Q: What does r²SCAN give for a (11-20) slab of LiYGa4 (space group #187) (film thickness 8.7 Å)?
A: The DOS within ~0.2 eV of E_F is 0.523 states/eV per atom.

Q: What does r²SCAN give for a neutral Ga vacancy (VGa) (site 2 of 3) in ordered In0.5Ga0.5N (space group #8) (36-atom supercell)?
A: The average outward breathing displacement of the defect's nearest neighbours is 0.283 Å and the max. displacement of host atoms is 0.336 Å.

Q: What does rigid-ion Morse (force field) give for BaSr2Ti2SnO9 (space group #156)?
A: The Debye temperature Θ_D from the average sound velocity is 560.7 K.

Task: estimate the LDA result for Mn3ZnN (space group #221).
Answer: lattice parameter along the a axis 3.688 Å, density 8.081 g/cm3, mean NN distance 1.997 Å and avg. distance from Zn to its 12 NNs 2.608 Å

Task: estimate the PET-OMAD-S (machine-learned potential) result for a (110) slab of B2 LaHg (film thickness 13.8 Å).
Answer: γ_surf 0.65 J m⁻²

Q: What does LDA give for zinc rhodium oxide (space group #227)?
A: The formation energy per atom is -1.21 eV atom⁻¹.

Q: What does WC give for a (111) film of Fe (about 8 Å thick, with Mn for the outermost Fe) (remark: doubtful)?
A: The DOS within ~0.2 eV of E_F is 1.351 states/eV per atom.

Task: estimate the HSE06@PBE result for the (010) surface of Ge2N2O (space group Cmc21) (8.8 Å film).
Answer: CBM depth below vacuum 4.56 eV

Q: What does GGA-PBEsol give for a (11-20) slab of ordered Sn0.5Ge0.5 (space group #186) (H-capped slab of thickness 6.5 Å)?
A: The E_surf with the bulk solid and H2 molecules as reference states is 0.407 J m⁻².

Experimentally, SiC (phase not stated) has an ionisation energy of 6.46 eV (p-type; sum of electron affinity and band gap).
Task: estimate the PBE+D3 result for a (10-10) slab of silicon carbide (space group #194) (film thickness 4.9 Å).
Answer: VBM depth below vacuum 5.78 eV

Q: What does LDA give for Cl substituting for S in Janus PtSSe (space group P3m1) (25% Cl)?
A: The DOS within ~0.4 eV of E_F is 0.329 states/eV per atom.

Task: estimate the PET-OMat-S (machine-learned potential) result for a (111) slab of NaTh3 (space group #221) (film thickness 5.7 Å).
Answer: γ_surf 0.74 J m⁻²

Measurements on Si (Fd-3m) find a volume of 20.02 Å³/atom (298 K, diffraction).
Q: What does GGA-PBE give for diamond cubic Si (space group Fd-3m)?
A: The volume is 20.4 Å³/atom.

Q: What does HSE06@PBE give for the (11-20) surface of Mg3P2 (space group P-3m1) (12.4 Å film)?
A: The CBM depth below vacuum is 3.06 eV.

Q: What does GGA-PBE give for Na substituting for Mg (site 2 of 2) in Mg2AlNbO6 (space group R3) (1 in 8)?
A: The lattice parameter along the a axis is 5.109 Å, the c is 14.14 Å, the ⟨d⟩ from the doped site to its 6 NNs is 2.289 Å and the atomic volume change ΔΩ/Ω_0 is 1.878 %.

Task: estimate the PET-OMAD-S (machine-learned potential) result for ordered Ta0.5Nb0.5N (space group #157).
Answer: volume 11.3 Å³/atom

Q: What does r²SCAN give for MgZn5O6 (space group Cm) (remark: doubtful: it includes the strain energy of another functional's geometry)?
A: The formation energy per atom is -1.87 eV atom⁻¹.

Task: estimate the GGA-PBEsol result for a (11-20) slab of TaWN2 (space group #156) (film thickness 6.0 Å) (remark: doubtful: it includes the strain energy of another functional's geometry).
Answer: γ_surf 1.52 J m⁻²

Task: estimate the SevenNet-0 (machine-learned potential) result for CoCuSi4 (space group #166) (remark: doubtful: it relaxed to a cell whose proportions differ from the given one's by over 8%).
Answer: c44 16.39 GPa

Q: What does r²SCAN give for a neutral Ni-on-Co antisite in CoNi3 (space group Cmmm) (32-atom cell, Co-rich)?
A: The ΔE_f is -0.01 eV.

Task: estimate the LDA result for ScVBr6 (space group #162).
Answer: largest on-site spin moment 1.761 μB

Task: estimate the r²SCAN result for ordered Sn0.25Si0.75 (space group #1) (remark: doubtful: it includes the strain energy of another functional's geometry).
Answer: ΔH_mix from the R-3 end members Si and Sn 95.40 meV atom⁻¹

Experiment gives bulk Ru (hexagonal, P63/mmc) a band gap of 0 eV (a metal, no gap).
Q: What does LDA give for a (0001) slab of hcp ruthenium metal (film thickness 12.9 Å)?
A: The calculated band gap is 0.00 eV.

Q: What does PBE+D3 give for Ge incorporated on the Al sublattice (GeAl) (next to 1 Al and 3 Se) in ordered AlSe0.5S0.5 (space group #160) (on 1 of 14 sublattice sites)?
A: The calculated widest DOS gap near the Fermi level E_F is 1.301 eV and the calculated E_gap (HOMO-LUMO) is 0.000 eV.

Task: estimate the GGA-PBE result for a (110) slab of ordered AlP0.5As0.5 (space group #31) (film thickness 10.2 Å).
Answer: CBM depth below vacuum 3.60 eV

Q: What does r²SCAN give for Sb incorporated on the Ge sublattice (SbGe) (site 4 of 9) in ordered Ge0.9Si0.1 (space group #160) (on 1 of 36 sublattice sites) (remark: doubtful: it includes the strain energy of another functional's geometry)?
A: The substitution energy E_sub is 0.99 eV.

Q: What does SevenNet-0 (machine-learned potential) give for a neutral O vacancy (VO) (site 5 of 6) in MgZn2O3 (space group #156) (36-atom host supercell, chemical potentials taken from the elemental phases)?
A: The ΔE_f is 6.07 eV.

Q: What does SevenNet-0 (machine-learned potential) give for Cd4SeS3 (space group P-43m)?
A: The bulk elastic modulus is 48 GPa.

Task: estimate the PBE+D3(BJ) result for a neutral S vacancy (VS) in ordered MoS0.5SeTe0.5 (space group #156) (24-atom host supercell, chemical potentials taken from the elemental phases).
Answer: ΔE_f 3.65 eV

Task: estimate the PBE+D3(BJ) result for AsP3 (space group #166) (remark: doubtful: differences from other cells or methods may come from unequal k-meshes, smearings or other settings).
Answer: G_VRH 51.44 GPa, Hill Young's modulus E_H 120.5 GPa, c11 169.8 GPa, c12 43.31 GPa, c13 33.81 GPa and c33 60.10 GPa

Experiment gives MgO (Fm-3m) an ionisation energy of 9.1 eV (UPS).
Q: What does GGA-PBE give for the (110) surface of MgO (space group Fm-3m) (10.4 Å film)?
A: The VBM depth below vacuum is 4.65 eV.

Task: estimate the PBE+D3(BJ) result for a freestanding sheet of Bi2Te3-type diindium tritelluride (3 ML).
Answer: mean NN distance 2.941 Å, z_max − z_min of the atomic positions 25.78 Å and average interlayer distance d 9.436 Å